## ferroelectric LN (No. 161)
vdW-DF3-opt2 results
calculated least direct gap: 3.54 eV
measured: smallest direct gap = 3.9 eV (single crystal, 298 K, direct transition)

## MgB4 (magnesium tetraboride) (No. 62)
DFT (PBE) results
calculated least direct gap: 0.74 eV

## B4C (Cm)
r2SCAN meta-GGA results
calculated least direct gap: 3.48 eV
measured: B4C (R-3m): band gap = 2.09 eV (boron carbide, exact stoichiometry not stated; later revised value)

## LiSrAl3N4 (strontium lithium nitridoaluminate) (No. 2)
r2SCAN0 results
calculated least direct gap: 5.47 eV

## Pd(IO3)2 (palladium iodate) (No. 61), r2SCAN+rVV10 optimized structure
G0W0 from r2SCAN results
calculated least direct gap: 2.90 eV

## cubic GaMo4S8
r2SCAN+rVV10 results
calculated least direct gap: 0.41 eV

## rock-salt MgS (Fm-3m)
DFT (PBE) results
calculated least direct gap: 3.58 eV

## NaCl-type strontium telluride
r2SCAN+D4 results
calculated least direct gap: 2.89 eV
measured: smallest direct gap = 3.6 eV (optical spectroscopy)

## CaNb2O6 (Pbcn)
r2SCANh results
calculated least direct gap: 5.23 eV

## NaCl-type rubidium iodide, r2SCAN+rVV10 optimized structure
DD-RSH-CAM with spin-orbit coupling results
calculated least direct gap: 6.38 eV
measured: band gap = 6.1 eV (rocksalt)

## FeSiO3 (Pbca)
r2SCAN0 results
calculated least direct gap: 4.32 eV

## zinc-blende BP (F-43m)
r2SCAN+rVV10 results
calculated least direct gap: 3.60 eV
measured: BP (F-43m): smallest direct gap = 4.25 eV (film, photo- and electroreflectance)

## Li2TiGeO5 (No. 129)
r2SCAN0 results
calculated least direct gap: 7.08 eV

## BiTeCl (bismuth telluride chloride) (No. 186), r2SCAN+rVV10 optimized structure
G0W0 from r2SCAN results
calculated least direct gap: 2.17 eV
measured: band gap = 0.77 eV (an absorption edge that doping may raise slightly, at 5 K, by infrared transmission, on thin flakes)

## Na2Te (sodium telluride) (No. 225)
RPBE results
calculated least direct gap: 2.10 eV

## LiSrBO3 (No. 14)
r2SCAN+rVV10 results
calculated least direct gap: 5.57 eV